DFT results

At the TPSS level, InAs (P-6m2) shows a volume of 23 Å³/atom. Experimentally, InAs (F-43m) has a volume of 27.79 Å³/atom (diffraction). At the SevenNet-0 (machine-learned potential) level, CdFeC2O6 (R-3) shows an elastic constant C44 of 23.51 GPa, a Poisson's ratio (Hill average) of 0.357, a longitudinal speed of sound in a polycrystal of 5.340 km/s, a transverse speed of sound in a polycrystal of 2.520 km/s and an elastic Debye temperature of 380.0 K. At the SCAN level, IrCoAl2 (P4/mmm) ((001)-plane biaxial strain: +3%) shows a magnetic moment of 0.1 μB/atom. At the DFT (PBEsol) level, CoNiPd2 (P-6m2) shows a magnetic moment of 0.8 μB/atom. At the DFT (PBEsol) level, Cu2ZnSiS4 (Pmn21) shows an electron effective mass of 0.21 m_e. According to PET-OMat-S (machine-learned potential), Ca2Cu3AlGa4 (P-4m2) (remark: without LO-TO splitting) has a highest zone-center phonon of 270 cm-1. At the MACE-MPA-0 (machine-learned potential) level, UPd5Al2 (I4/mmm) ((110)-plane biaxial strain: +0.75%) shows a volume of 16 Å³/atom. According to DFT (PBEsol), WPO4 (Cmcm) (at a pressure of 15 GPa) (remark: doubtful: a missing or small moment may come from starting with too little spin, or none) has a density of states within about 0.4 eV of the Fermi level of 0.505 states/eV per atom.